Computed values

Calculations on SnGe9 in Imm2 (-3% biaxial strain in the (100) plane) with PBE yield a volume of 24 Å³ per atom.
With PBEsol, we obtain for InGa2P3 in Imm2 a volume of 22 Å³ per atom.
Calculations on indium gallium aluminum arsenide (In₃Ga₂AlAs₆) in C222 with PET-OMAD-S (machine-learned potential) yield a volume of 25 Å³ per atom.
Calculations on SnReS₂Te₂ in Imm2 (+1% isotropic strain within the (100) plane) with PET-OMat-S (machine-learned potential) yield a volume of 29 Å³ per atom.
Calculations on niobium aluminum antimonide (Nb₆AlSb) in Pm3̄ (uniaxial strain ∥ [111]: +0.5%) with PET-MAD-S 1.6 (machine-learned potential) yield a volume of 18 Å³ per atom.
Experimentally, NbC (Fm-3m) has a volume of 11.16 Å³/atom (diffraction). With PBEsol, we obtain for B1 niobium monocarbide a volume of 11 Å³ per atom.
As measured, WP2 (Cmc21) has a volume of 14.64 Å³/atom (diffraction). With PET-OMAD-S (machine-learned potential), we obtain for tungsten diphosphide (WP₂) in Cmc2₁ a volume of 15 Å³ per atom.
With PBEsol, we obtain for ordered W₀.₃₇₅Mo₀.₆₂₅N in P3̄m1 (-1% isotropic strain within the (0001) plane) a volume of 10 Å³ per atom.
With LDA, we obtain for tungsten tantalum selenide (WTaSe₄) in P3̄m1 a volume of 20 Å³ per atom.
Calculations on ordered CdS₀.₅Te₀.₅ in P3m1 with Stillinger-Weber (force field) yield a volume of 29 Å³ per atom.
When Zr2Ni (I4/mcm) is measured, the volume is 18.47 Å³/atom (diffraction). With PBEsol, we obtain for Zr2Ni in I4/mcm a volume of 18 Å³ per atom.
Calculations on cobalt silver silicide (CoAgSi₂) in Pmc2₁ (-3% isotropic strain within the (100) plane) with MACE-MPA-0 (machine-learned potential) (remark: doubtful: it relaxed to a cell whose proportions differ from the given one's by over 8%) yield a volume of 14 Å³ per atom.
With MACE-MPA-0 (machine-learned potential), we obtain for B2 AuMn in Pm3̄m a volume of 17 Å³ per atom.
With PBEsol, we obtain for yttrium scandium titanium oxide (YScTi₂O₆) in P3̄m1 a volume of 12 Å³ per atom.
With PBE, we obtain for Al₃Ga₃AsP₅ in P1 (at 2 GPa) a volume of 21 Å³ per atom.
Calculations on ScAl3N4 in Pm with PET-MAD-S 1.6 (machine-learned potential) yield a volume of 11 Å³ per atom.
In experiments on Cu (Fm-3m), the volume is 11.81 Å³/atom (diffraction). With r2SCAN, we obtain for Cu in Fm-3m a volume of 12 Å³ per atom.
Calculations on Pb2ZrTiO6 in Fm-3m with PBEsol yield a volume of 13 Å³ per atom.
With PBE, we obtain for SnGeSi6 in P1 a volume of 22 Å³ per atom.
Calculations on SnPb₂S₂Se in Imm2 with LDA yield a volume of 25 Å³ per atom.
Calculations on lanthanum bismuth aluminum oxide (La₂BiAlO₆) in P4/mmm with PBEsol yield a volume of 14 Å³ per atom.
Measurements on unstrained SiO2 (P6222) find a volume of 13.23 Å³/atom (diffraction). Calculations on SiO2 in P6222 (-1% biaxial strain in the (0001) plane) with PBE yield a volume of 14 Å³ per atom.
Calculations on RuCu intermetallic in Cmmm with vdW-DF-C09 yield a volume of 13 Å³ per atom.
With PBE+U, we obtain for cesium cobalt tantalum oxide (CsCo₂Ta₃O₁₀) in P4/mmm a volume of 15 Å³ per atom.